GGA-PBEsol gives ordered Zn₀.₂₅Cd₀.₇₅Te (P-43m) a mean lattice thermal conductivity at 300 K of 5.164 W/(m K) and a mean lattice thermal conductivity at 300 K with a single isotope of each element of 5.246 W/(m K). r²SCAN predicts that CuAuZnGeTe₄ (I-4) has a lowest optical phonon at the zone centre (negative if imaginary) of 34.46 cm⁻¹. SevenNet-0 (machine-learned potential) gives TaSi (Pnma) (uniaxial strain ε = -1% along [001]) (remark: without LO-TO splitting) a highest zone-center phonon frequency of 388 cm⁻¹. BEEF-vdW predicts that Ba₂BiTaO₆ (C2/m) has a theoretical band gap of 2.66 eV. Measurements on Ba2BiTaO6 (R-3) find a band gap of 3.2 eV (film, 40 nm, optical absorption). r²SCAN predicts that CaZnGa (P63/mmc) has a resistivity times mean free path, ρλ (along c) of 8.359 10⁻¹⁶ Ω m². r²SCAN predicts that Fr₂MnI₅Cl (I4mm) has a volume of 42.3 Å³ per atom. PET-OMat-S (machine-learned potential) gives MgCu₂SiSe₄ (Pmn2₁) (applied [010]–[100] shear of +6.75%) an energy relative to the unstrained cell of 6.813 meV/atom and a shear stress of 1.429 GPa. r²SCAN gives BaCu₂ (Fd-3m) a volume of 21.0 Å³ per atom. r²SCAN predicts that wurtzite BP (P6₃mc) has an energy relative to the zinc blende structure of 13.73 meV/atom. GGA-PBEsol gives ScPdAs (F-43m) an elastic constant C44 of 60.36 GPa, a Poisson's ratio (Hill average) of 0.338, a longitudinal speed of sound in a polycrystal of 5.128 km/s, a transverse speed of sound in a polycrystal of 2.537 km/s and an elastic Debye temperature of 320.7 K. GGA-PBEsol gives ZrCuAl (P-6m2) a resistivity at 300 K of 61.2 μΩ cm. HSE06 gives NaGeO₆I (P312) ((0001) biaxial strain, ε = -1%) a lowest optical phonon at the zone centre (negative if imaginary) of 147.2 cm⁻¹.